Within SevenNet-l3i5 (machine-learned potential), Al4 N1 P3 (space group P4̄3m, no. 215) (remark: without LO-TO splitting) is found to have an ω_max(Γ) of 488 cm-1. platinum(IV) sulfide (space group P3̄m1, no. 164) (+0.8% uniaxial strain along [1-100]) was studied in GFN1-xTB (tight binding) (remark: without LO-TO splitting), where its ω_max(Γ) equals 447 cm-1. Measurements on PtS2 (P-3m1) find a highest zone-centre phonon of 343 cm⁻¹ (film, Raman). Within DFT-PBE, As1 Br2 Rb1 Sn2 (space group P6̄m2, no. 187) (remark: without LO-TO splitting) is found to have an ω_max(Γ) of 153 cm-1. B3 Ga1 N2 P2 (space group Imm2, no. 44) (-0.8% biaxial strain in the (010) plane) was studied in GFN1-xTB (tight binding) (remark: without LO-TO splitting), where its ω_max(Γ) equals 1224 cm-1.